DFT results

Compound; Space group; System; Method; Remark; Result; lab value
DyFe6Sn4Ge2; P6/mmm; -; PBE; -; formation energy -0.18 eV per atom; -
monoclinic Zn4S3Te; #8; at 4 GPa; HSE06@PBE; -; calculated electronic band gap 1.87 eV; -
zinc blende gallium monophosphide; -; [110], [001] shear strain component = +1.5%; GFN1-xTB (tight binding); without LO-TO splitting; maximum zone-center phonon frequency (no LO-TO splitting) 305 1/cm; unstrained GaP (zinc blende, F-43m): highest zone-centre phonon 367.3 cm⁻¹ (300 K, Raman scattering)
monoclinic NbTi3O8; #12; +1.5% (001) biaxial strain; revTPSS; -; magnetization M 0.08 Bohr magnetons per atom; -
Ti8CN3; P2/m; at 3 GPa; PBEsol; -; electronic DOS in a window of about ±0.4 eV centered on the Fermi energy 0.530 states/eV per atom; -
tetragonal PtHg2; #123; uniaxial strain ε = -3% along [110]; r2SCAN; -; "a 4.768 angstrom; lattice constant c 2.966 angstrom; mass per unit volume 14.70 g/cc; mean nearest-neighbour distance 2.808 angstrom; distance from platinum to the closest atom in its first coordination shell 2.808 angstrom; distance from Pt to its farthest first-shell neighbor 2.966 angstrom"; "unstrained PtHg2 (P4/mmm): a = 4.68, c = 2.91 Å; unstrained PtHg2 (PtHg2 type, tetragonal, P4/mmm): density 15.6 g/cm³ (calculated from lattice parameters)"
orthorhombic SrSi6N8; #44; uniaxial strain ε = -4.5% along [001]; PBEsol; doubtful; directional harmonic mean hole mass ⟨1/m_h*⟩⁻¹ 1.365 m_e; -
orthorhombic CdZn3Se4; #25; +2.4% (100) biaxial strain; PBE; -; "distance from Zn to its farthest first-shell neighbor 2.548 angstrom; (100) out-of-plane strain -1.696 %"; -